Calculated properties

Q: What does PBE0 give for Pb₃Zr₂TiO₉ (space group Amm2) (at 2 GPa)?
A: The calculated direct band gap is 4.741 eV.

Task: estimate the r²SCAN result for Sr₄CuCoN₄ (space group C2/m) (-0.5% biaxial strain in the (001) plane).
Answer: first-shell Co bond distance (max.) 1.668 Å and strain component in the direction normal to (001) 0.412 %

Task: estimate the PBEsol result for PtPdF8 (space group C2) (remark: doubtful).
Answer: mh* (harmonic average over directions) 3.345 m₀

Task: estimate the rev-vdW-DF2 result for HfNbTe₄ (space group P2/m).
Answer: near-Fermi-level density of states (DOS, window half-width ≈ 0.2 eV) 0.592 states/eV per atom

Task: estimate the MACE-MPA-0 (machine-learned potential) result for Pb5S4Se (space group Immm).
Answer: formation energy -0.55 eV atom⁻¹

Q: What does PBE give for NbMn₂P₁₂ (space group C2/c)?
A: The cell volume per atom is 15.0 Å³ per atom.

Q: What does PBEsol give for Sr₂MnS₄ (space group I4/mmm) (+2.4% biaxial strain in the (001) plane)?
A: The cell volume per atom is 22.4 Å³ per atom.

Q: What does rev-vdW-DF2 give for WMo₃S₈ (space group Pmm2) (+1.5% biaxial strain in the (010) plane)?
A: The cell volume per atom is 18.3 Å³ per atom.

Task: estimate the MACE-MPA-0 (machine-learned potential) result for zinc-blende ZnSe (space group F4̄3m) (on the lattice of MnSe) (remark: without LO-TO splitting).
Answer: highest phonon wavenumber at q = 0 (without LO–TO splitting) 151 cm⁻¹
Measurements on unstrained ZnSe (zinc blende, F-43m) find a highest zone-centre phonon of 205 cm⁻¹ (powder, 300 K, Raman scattering).

Q: What does PET-OMat-S (machine-learned potential) give for In₃N₂P (space group P3m1)?
A: The formation energy is 0.08 eV atom⁻¹.

Task: estimate the PBE+U result for cobalt aluminate (space group Fd3̄m) (+1.2% biaxial strain in the (001) plane).
Answer: net magnetic moment μ 0.00 μB per atom

Q: What does PBE give for Li₂PbAl (space group P4/mmm)?
A: The formation energy is -0.15 eV atom⁻¹.